Simulation summary

Task: estimate the PBEsol result for tetragonal Hf-Rh-Zn-Al compound HfRh₄Zn₂Al in P4/mmm.
Answer: average volume per atom 14 Å³/atom

Q: What does mBEEF give for trigonal In₂GaAsSb₂ in P3m1?
A: The average volume per atom is 31 Å³/atom.

Q: What does r2SCAN give for half-Heusler ZrCoBi (under uniaxial strain of -2% in the [110] direction)?
A: The average volume per atom is 20 Å³/atom.

Q: What does PBEsol give for LaO2 in P-1?
A: The average volume per atom is 16 Å³/atom.

Q: What does GAM give for cubic Ba-Sr-Ag-Bi compound BaSrAgBi in F4̄3m?
A: The average volume per atom is 38 Å³/atom.

Task: estimate the r2SCAN result for tetragonal Cr-W-Cu-Al compound Cr₃WCu₄Al₄ in I4mm.
Answer: average volume per atom 13 Å³/atom

Task: estimate the HSE06 result for orthorhombic zirconium vanadium carbide (ZrV₃C₄) in Pmmm.
Answer: average volume per atom 10 Å³/atom

Q: What does PBEsol give for trigonal barium strontium tantalum oxide (Ba₃SrTa₂O₉) in P3̄m1 ((0001)-plane biaxial strain: -1%)?
A: The average volume per atom is 15 Å³/atom.
In experiments on unstrained Ba3SrTa2O9 (P63/mmc), the volume is 16.34 Å³/atom (diffraction).

Q: What does HSE06 give for tetragonal ordered HgGe₀.₅Sn₀.₅Bi₂ in I4̄?
A: The average volume per atom is 37 Å³/atom.

Q: What does PBEsol give for rhombohedral ordered Mg₀.₄Cd₀.₆S₀.₆Se₀.₄ in R3m ((0001)-plane biaxial strain: +1.5%)?
A: The average volume per atom is 26 Å³/atom.

Q: What does PBEsol give for ScPt2Sn in P4/mmm?
A: The average volume per atom is 17 Å³/atom.
When ScPt2Sn (Fm-3m) is measured, the volume is 17.28 Å³/atom (diffraction).

Task: estimate the HSE06 result for tetragonal lead(IV) oxide in I4/m.
Answer: average volume per atom 17 Å³/atom
In experiments on PbO2 (P42/mnm), the volume is 13.88 Å³/atom (diffraction).

Q: What does SevenNet-0 (machine-learned potential) give for hexagonal Ca-Zn-Al-Sn compound Ca₃ZnAl₃Sn₂ in P6̄2m?
A: The average volume per atom is 23 Å³/atom.

Q: What does r2SCAN give for KSnH in Ama2 (-3% biaxial strain in the (001) plane)?
A: The average volume per atom is 27 Å³/atom.

Q: What does PBEsol give for monoclinic ZnCd₂Ge₃As₆ in C2?
A: The average volume per atom is 24 Å³/atom.

Q: What does PET-OMat-S (machine-learned potential) give for orthorhombic zirconium molybdenum silicide (ZrMoSi₂) in Pmc2₁?
A: The average volume per atom is 16 Å³/atom.